Task: estimate the HSE06 hybrid DFT result for AlZn2O2N in P6_3mc, hexagonal.
Answer: calculated bandgap 3.2 eV

Task: estimate the r2SCAN meta-GGA result for the neutral point defect Vac_Cd in Cd4PdSr in Cmcm, orthorhombic.
Answer: change in net magnetic moment per vacancy 0.00 μ_B

Task: estimate the DFT (PBEsol) result for Ga17Nb36C18As in P-6m2, hexagonal.
Answer: ΔE_f -0.6 eV per atom

Task: estimate the r2SCAN meta-GGA result for Nd4Ni3Ga in Pmm2.
Answer: ΔE_f -0.4 eV per atom

Task: estimate the HSE06+D3 result for SbAsSe3 in Pnma, orthorhombic.
Answer: ΔE_f -0.2 eV per atom

Task: estimate the r2SCAN meta-GGA result for the IrErP(101) surface in Pnma, orthorhombic.
Answer: vacuum work function 2.7 eV

Task: estimate the r2SCAN meta-GGA result for the Zr3GeN(130) surface in Cmcm, orthorhombic (remark: on (130), next to Zr).
Answer: r2SCAN H2* dissociation barrier 0.03 eV and DFT-r2SCAN transition-state energy for bond cleavage in H2 -0.33 eV

Q: What does BEEF-vdW, on RPBE's structures give for the Hf3CSb(100) surface in Cmcm, orthorhombic?
A: The BEEF-vdW-computed energy of adsorption for OH is -2.71 eV.

Q: What does the study of a defect (r²SCAN, against HSE06's band edges) give for interstitial Be in La2O2(O2) in C2/m?
A: The ΔE_f of the defect at midgap under optimal growth conditions for its formation is 3.70 eV and the ΔE_f of the interstitial (E_F at mid-gap, μ of the pure element) is -1.82 eV.

Task: estimate the HSE06 hybrid DFT result for Y2ScN3 in Immm.
Answer: calculated smallest valence-to-conduction band separation at the same k-point 1.55 eV

Q: What does HSE06 hybrid DFT give for GaBe2CuS4 in I-42m, tetragonal?
A: The calculated bandgap is 3.4 eV.

Task: estimate the r2SCAN meta-GGA result for the Ir5FeSc2B2(110) surface in P4/mbm, tetragonal (remark: on (110), O next to Sc, H to Fe).
Answer: r2SCAN energy of H2O fragments coadsorbed on neighboring sites -2.58 eV

Q: What does r²SCAN, against HSE06's band edges give for the point defect Tc_Si in clinopyroxene zinc metasilicate in C2/c, monoclinic?
A: The donor ionization energy ΔE_D from the conduction band edge is 2.40 eV, the acceptor level position above E_v is 4.43 eV and the ionization energy of the deepest defect level, measured from the nearer band edge is 2.40 eV.

Q: What does r2SCAN meta-GGA give for the ordered Mg0.25Cd0.75S(110) surface in P-43m, cubic?
A: The surface energy per unit area is 0.5 J/m2.

Task: estimate the r2SCAN meta-GGA result for Ba2NbO4 in I4/mmm.
Answer: crystal density 6.36 g/cm^3, E_compound − E_competing phases 6 meV/atom, cohesive energy (E_coh) 6.15 eV per atom and D(E_F) 0.30 per eV per atom

Q: What does HSE06 hybrid DFT give for zinc-blende GaAs in F-43m?
A: The calculated smallest valence-to-conduction band separation at the same k-point is 1.34 eV and the calculated E_gap with SO coupling is 1.22 eV.
In the lab, it shows a band gap of 1.42 eV (zincblende, 297 K, earlier measurement quoted from literature) and a band gap of 1.4 eV (zincblende).